When unstrained ZnSe (F-43m) is measured, the electron mass is 0.16 m_e (298 K, density-of-states). According to GLLB-SC, wurtzite zinc(II) selenide (-1.5% (0001) biaxial strain) has a CBM effective mass of 0.12 m_e. At the rSCAN level, Fe₃LaSi₂ in #191 shows a magnetization M of 0.00 μB/atom. At the GGA-PBEsol level, Mn₂CaTe₃ in #164 (remark: not the ground state) shows a unit-cell parameter a of 4.137 Å, a cell length c of 10.29 Å, a crystallographic density D_x of 5.800 g cm⁻³ and an average nearest-neighbour interatomic distance of 2.893 Å. According to PBE+D3(BJ), TaGaSe₄ in #10 (+1.5% [001] uniaxial strain) has a unit-cell parameter a of 5.838 Å, a cell length b of 3.515 Å, a cell length c of 6.604 Å, a crystallographic density D_x of 6.943 g cm⁻³, an average nearest-neighbour interatomic distance of 2.559 Å and a minimum first-shell distance around Ta of 2.577 Å. According to GGA-PBEsol, Sn₅C₃Ge₂ in #156 has an E_form of 0.63 eV atom⁻¹. Experimentally, GeS (Pnma) has a = 10.44, b = 3.65, c = 4.3 Å (diffraction, on the paper's own axes). Experimentally, unstrained GeS (orthorhombic, B16 type, Pnma) has a density of 4.2 g/cm³. According to rev-vdW-DF2, alpha-germanium monosulfide (-0.5% (100) biaxial strain) has a unit-cell parameter a of 10.58 Å, a cell length b of 3.667 Å, a cell length c of 4.256 Å, a crystallographic density D_x of 4.210 g cm⁻³, an average nearest-neighbour interatomic distance of 2.462 Å and a minimum first-shell distance around S of 2.462 Å. At the GGA-PBEsol level, InSc₆N₇ in #166 (+1.5% (0001) biaxial strain) shows a unit-cell parameter a of 3.236 Å, a cell length c of 53.95 Å, a crystallographic density D_x of 4.914 g cm⁻³, an average nearest-neighbour interatomic distance of 2.259 Å, a minimum first-shell distance around Sc of 2.236 Å and a longest Sc bond length in the first coordination shell of 2.267 Å. According to PW91, potassium dichloroargentate in #164 has a volume of 26.5 A^3/atom. At the rev-vdW-DF2 level, Mn2Sb2O5 in P-3m1 (at 3 GPa) shows a maximum site-projected spin moment of 4.383 Bohr magnetons. As measured, unstrained Si3N4 (P63/m) has a volume of 10.39 Å³/atom (200 K, diffraction). At the PET-OMat-S+D3(BJ) (machine-learned potential) level, willemite-II silicon nitride (+0.75% [111] uniaxial strain) shows a volume of 9.6 A^3/atom. At the GGA-PBEsol level, VTiGe₂Si₂ in #22 shows a DOS within ~0.2 eV of E_F of 0.345 states/eV per atom. At the GGA-PBEsol level, Mo₂NbTi in #10 shows an average nearest-neighbor distance at the 8-coordinate Ti site of 2.742 Å. According to GGA-PBEsol, PbSiGe₂ in #156 has a crystallographic density D_x of 6.055 g cm⁻³, an average nearest-neighbour interatomic distance of 2.521 Å, a unit-cell parameter a of 4.164 Å, a cell length c of 20.85 Å and an average nearest-neighbor distance at the 4-coordinate Pb site of 2.665 Å. At the GGA-PBEsol level, silver chromite in #12 (remark: doubtful) shows a CBM effective mass of 0.82 m_e. When Pt (Fm-3m) is measured, the volume is 15.08 Å³/atom (diffraction). At the GGA-PBEsol level, fcc platinum shows a volume of 15.0 A^3/atom. According to GGA-PBE, InScY₆N₈ in #12 has a CBM effective mass of 0.27 m_e. At the GGA-PBEsol level, Mo₂WN₃ in #194 shows a DOS within ~0.4 eV of E_F of 0.453 states/eV per atom and an energy relative to the P3̄m1 ordering of -0.275 meV atom⁻¹. At the HSE06@PBE level, SnGeSi₄O₁₂ in #5 (-2% (001) biaxial strain) shows a calculated min. direct gap of 5.570 eV. According to GGA-PBEsol, Hf₂PbBaO₆ in #25 (uniaxial ε_[001] = +2.4%, ε_⊥ = 0) (remark: doubtful) has a direction-averaged hole mass m_h (harmonic mean) of 1.538 m_e. Experiment gives unstrained Mg2SiO4 (Pnma) a volume of 10.37 Å³/atom (295 K, diffraction). According to PET-MAD-S 1.6 (machine-learned potential), forsterite (magnesium orthosilicate) (+1.5% [100] uniaxial strain) has a volume of 10.4 A^3/atom. At the HSE06@PBE level, a sheet of CaSn3O4 (+2% biaxial strain in its plane) (remark: doubtful) shows a conduction band minimum below the vacuum level of 2.89 eV. In the lab, unstrained HAlO2 (diaspore, Pnma) shows a refractive index of 1.75 (at 589 nm). According to GGA-PBEsol, HAlO2 in Pnma (on the lattice of HGaO2) has a lowest zone-center optical phonon frequency (negative if imaginary) of 140.3 1/cm, an orientationally averaged electronic relative permittivity ε_r,∞ of 3.161 and a polarization-averaged long-wavelength refractive index of 1.778. At the GGA-PBE level, YPdScO4 in I4mm shows an E_form of -2.47 eV atom⁻¹. According to GGA-PBEsol, Au2In6Sn in P-3m1 (P-3m1 order with 17% unlike pairs) has a configurational energy relative to the ordered P3̄m1 structure containing 33% unlike pairs of -3.677 meV atom⁻¹. At the GGA-PBE level, LiNaO in #194 shows an E_form of -1.44 eV atom⁻¹. According to PBE+D3(BJ), O3-nickel dioxide (+2.4% (0001) biaxial strain) (remark: doubtful) has a CBM effective mass of 1.03 m_e. Measurements on unstrained SiC (cubic, F-43m) find a smallest direct gap of 6.0 eV (300 K). At the GW (G₀W₀@PBE) level, 4H-SiC in P63mc (+1.6% biaxial strain in the (0001) plane) shows a calculated min. direct gap of 4.257 eV. As measured, Sc (P63/mmc) has a volume of 24.81 Å³/atom (diffraction). According to PET-OMat-S (machine-learned potential), hcp scandium in #194 has a volume of 24.7 A^3/atom. At the PBE+U level, Mn₂SiO₅ in #36 shows a volume of 10.8 A^3/atom. According to GGA-PBE, ordered Sn₀.₂₅Ge₀.₆₂₅Si₀.₁₂₅ in #6 (+1.5% [100] uniaxial strain) has an E_strained − E_unstrained of 1.679 meV atom⁻¹ and a uniaxial tensile stress (negative in compression) of 1.297 GPa. According to PBE+D3(BJ), InGaSe2 in R3m (-1.6% biaxial strain in the (0001) plane) (remark: without LO-TO splitting) has a highest-frequency Γ mode without LO–TO splitting of 270 1/cm. When PbS0.5Se0.5 (alloy, Fm-3m) at ambient pressure is measured, the band gap is 0.33 eV (300 K). At the HSE06 hybrid DFT level, Pb2SSe in R-3m (at 2 GPa) shows a calculated min. direct gap of 0.794 eV.